First-principles data

Task: estimate the SevenNet-l3i5+D3(BJ) (machine-learned potential) result for rhombohedral AsCd₂Cl (No. 160).
Answer: minimum optical phonon frequency ω_min at the Γ point (imaginary modes negative) 36.43 cm-1

Q: What does PBEsol give for MgGa2GeN4 (Pmm2) (-1% biaxial strain in the (001) plane)?
A: The volume per atom is 12 Å³/atom.

Task: estimate the LDA+U result for monoclinic MnS₄Sb₂ (+1.5% (001) biaxial strain).
Answer: highest spin moment of any atom 4.348 μB

Q: What does PBE give for PdNiSi2 (Pmn21) (-1% biaxial strain in the (100) plane)?
A: The lattice parameter a is 3.454 Å, the b-axis lattice constant is 5.380 Å, the length of lattice vector c is 5.861 Å, the calculated density is 6.748 g cm⁻³, the mean nearest-neighbour distance is 2.353 Å and the min. Ni–1NN distance is 2.356 Å.

Task: estimate the GFN1-xTB (tight binding) result for hexagonal ordered MoS₀.₅Se₁.₅ (No. 187) (-1.5% (0001) biaxial strain) (remark: doubtful: it relaxed to a cell whose proportions differ from the given one's by over 8%).
Answer: average electron effective mass 1.40 m_e

Task: estimate the MACE-MPA-0 (machine-learned potential) result for rhombohedral CoNi₂O₆Te (No. 146) (applied [112̄0]–[0001] shear of +3%).
Answer: ΔE vs. the undeformed cell 1.717 meV atom⁻¹ and tangential stress 1.659 GPa

Q: What does SevenNet-0 (machine-learned potential) give for rhombohedral AsClLaRb (No. 160) (+1% (0001) biaxial strain)?
A: The ΔE vs. the undeformed cell is 1.340 meV atom⁻¹ and the mean in-plane stress (negative in compression) is 0.548 GPa.

Task: estimate the CHGNet 0.3.0 (machine-learned potential) result for L12 MnPt₃ (No. 221).
Answer: volume per atom 15 Å³/atom
Experiment gives it a volume of 14.83 Å³/atom (diffraction).